Calculated properties

Y2Sn3Te6 in #12 by r2SCAN+rVV10 -> D_calc 5.85 g/cc, energy relative to competing phases 39 meV atom⁻¹, atomisation energy per atom 3.98 eV atom⁻¹
2H-silver cobalt oxide in #194 by r2SCAN+U -> E_form -0.9 eV atom⁻¹
YMgIn3SnN6 in #4 by r²SCAN -> volume 15 Å³/atom
Ca4SbBr5 in #12 by r2SCAN's bands fitted to HSE06's (with spin-orbit coupling) -> band-gap energy of the bands employed, from HSE06 with spin-orbit coupling (SOC) 1.97 eV
CaGa2P2 in #10 by r²SCAN -> total magnetic moment per atom 0.0 μB/atom
AgZnGaS3 in #8 by r²SCAN -> D_calc 4.50 g/cc, energy relative to competing phases 22 meV atom⁻¹, atomisation energy per atom 3.40 eV atom⁻¹
Tl2PdAs4Se6S2 in C2/m by r2SCAN+rVV10 -> computed E_g 1.1 eV
LuS2 in #2 by r²SCAN -> total magnetic moment per atom 0.0 μB/atom
TmAgGeTe3 in #156, carriers: holes by full matrix elements in PBEsol, on HSE06's bands -> hole mobility μ_h (full matrix elements) 77 cm²/Vs
La4RuCI2 in #164 by r²SCAN -> D_calc 6.47 g/cc, atomisation energy per atom 4.91 eV atom⁻¹, DOS(E_F) 0.477 per eV per atom
YScTe2SeS in P1, temperature: 300 by r²SCAN -> r2SCAN Boltzmann-transport lattice thermal conductivity κ_l along the best-conducting direction at room temperature 1.67 W/m-K, isotopically pure average lattice thermal conductivity at room temperature (r2SCAN, BTE) 1.36 W/m-K, four-phonon contribution to the total scattering rate of heat-carrying phonons at room temperature (BTE, r2SCAN) 6.4 %, phonon MFP at 50% of cumulative κ_L at room temperature from the Boltzmann transport equation with r2SCAN 12.1 nm, r2SCAN phonon thermal conductivity in the a direction at room temperature from Boltzmann transport theory 1.53 W/m-K, b-axis κ_l at room temperature obtained by solving the BTE with the r²SCAN functional 1.54 W/m-K
WSeS in P-3m1 by r2SCAN+D4 -> computed E_g 0.8 eV; vs experiment: WSeS (P3m1): optical gap 1.89 eV (film, 1 layer, 4 K, reflectance contrast and photoluminescence)
ordered Cd0.5Zn0.5As in #29 by HSE -> computed smallest direct gap 0.94 eV
GeB4O8 in C2 by r²SCAN -> D_calc 3.37 g/cc, energy relative to competing phases 58 meV atom⁻¹, atomisation energy per atom 6.27 eV atom⁻¹
cesium trifluoride in #166 by r²SCAN -> total magnetic moment per atom 0.0 μB/atom
ZrMoC2 in #194 by r²SCAN -> D_calc 7.68 g/cc, atomisation energy per atom 7.23 eV atom⁻¹, DOS(E_F) 0.03 per eV per atom
CaY3O2N2 in #156 by r²SCAN -> smallest principal plasma frequency ħω_p 0.06 eV, E_p,mid/E_p,max of the three principal plasma energies 1, α_sol (flat surface) 80 %, luminous transmittance in daylight (10 nm film) 83 %, plasmonic FOM (−Re ε/Im ε) at 633 nm 0.00, optical reflectivity at a wavelength of 633 nm 16 %
CdZnSe2 in P-4m2 by HSE -> computed E_g 1.8 eV; vs experiment: CdZnSe2 (alloy, F-43m): band gap 2.1 eV (experimental value quoted from Adachi's 2009 compilation)
BiGeO4 in #13, (11-1) surface plane by r2SCAN+rVV10 -> surface energy 0.8 J m⁻²
Ba4Mn2O7 in #64 by r²SCAN -> shear modulus of elasticity 48 GPa, tensile modulus 123 GPa
Mg4NiO5 in #139, temperature: 300 by r2SCAN+U -> four-phonon contribution to the total scattering rate of heat-carrying phonons at room temperature (BTE, r2SCAN+U) 6.3 %, phonon mean free path at 50% cumulative lattice thermal conductivity at room temperature (BTE, r2SCAN+U) 79.0 nm, gain in phonon thermal conductivity at room temperature with a single isotope per element (r2SCAN with a Hubbard U) 6.7 %
ordered Ba1.5Sr0.5ScTaO6 in #11 by r²SCAN (remark: without LO-TO splitting) -> top zone-centre optical mode 835 cm⁻¹
ZrPdPb in #216, temperature: 300 by Boltzmann equation in PET-MAD, on a structure that the potential relaxed and DFT didn't -> average lattice thermal conductivity at room temperature from the Boltzmann transport equation with a machine-learned potential 10.84 W/m-K, maximum directional lattice thermal conductivity κ_lat at room temperature (BTE with MLIP force constants) 10.84 W/m-K, min. principal κ_L (300 K, BTE, MLIP) 10.84 W/m-K, κ_L,max/κ_L,min at room temperature (MLIP, BTE) 1.00, direction-averaged LTC in the isotopically pure limit at room temperature (MLP-based phonon BTE) 10.98 W/m-K, mean ratio of phonon linewidth to phonon frequency at room temperature from the Boltzmann equation with MLIP force constants 0.62 %
Fe2Ni in #139 by r²SCAN -> bulk modulus 181 GPa; vs experiment: Fe2Ni (alloy, Fm-3m): bulk modulus 101.6 GPa (298 K, adiabatic)
Be2Ge3O8 in #31, temperature: 300 by HSE -> κ_L along c at room temperature (HSE06, phonon BTE) 27.87 W/m-K
BaGeP2 in I-42d by HSE06+D3 -> computed E_g 1.1 eV
LiBe2BO4 in #121 by r2SCAN, harmonic -> r2SCAN wavenumber of the lowest Γ-point optical phonon (negative when imaginary) 427 cm⁻¹, maximum Γ-point phonon frequency ω_max (r²SCAN, no non-analytic term correction) 947 cm⁻¹, lowest phonon frequency at cell-doubling wave vectors from r2SCAN (negative values denote imaginary modes) 245 cm⁻¹, r²SCAN minimum phonon frequency (negative if imaginary, otherwise set to 0) 0 cm⁻¹, r²SCAN maximum phonon frequency ω_max 1165 cm⁻¹, average phonon frequency ⟨ω⟩ calculated with r2SCAN 630 cm⁻¹
Ba3Sb2As2 in #43 by Meep, on r2SCAN with the gap of HSE06 -> wire-grid polarizer extinction ratio at 365 nm 20.8 dB, WGP transmittance at 365 nm 69 %
α-niobium dioxide in #88 by r²SCAN -> E_form -2.8 eV atom⁻¹; vs experiment: formation enthalpy -796 kJ/mol, or -2.75 eV/atom (298 K, thermochemical tables)
Tc2CuIn8 in #123, double counting: fixed, kelvin: 600 by r2SCAN+DMFT at 600 K with a fixed double counting, paramagnetic -> gap in the paramagnetic DMFT spectral function 0.0 eV, DMFT mass enhancement 1/Z 1.17, linear specific-heat coefficient γ (DMFT, per f.u.) 20.5 mJ/(mol K²), largest long-time local moment (z component, paramagnetic DMFT) 0.29 Bohr magnetons, largest instantaneous local magnetic moment along one axis from DMFT 1.73 Bohr magnetons
rocksalt gallium telluride by G0W0 from r2SCAN -> G0W0 electron lifetime at 2 eV 12.3 fs, λ_IMFP of electrons at an energy of 2 eV (G0W0) 8.6 nm, λ_IMFP of electrons at an energy of 5 eV (G0W0) 3.3 nm, quasihole lifetime at 2 eV from one-shot GW 9.9 fs, inelastic mean free path (IMFP) of 2 eV holes from G₀W₀ 9.0 nm
beta-TeO2 in Pbca by HSE06+D3 -> volume 15 Å³/atom; vs experiment: volume 15.36 Å³/atom (diffraction)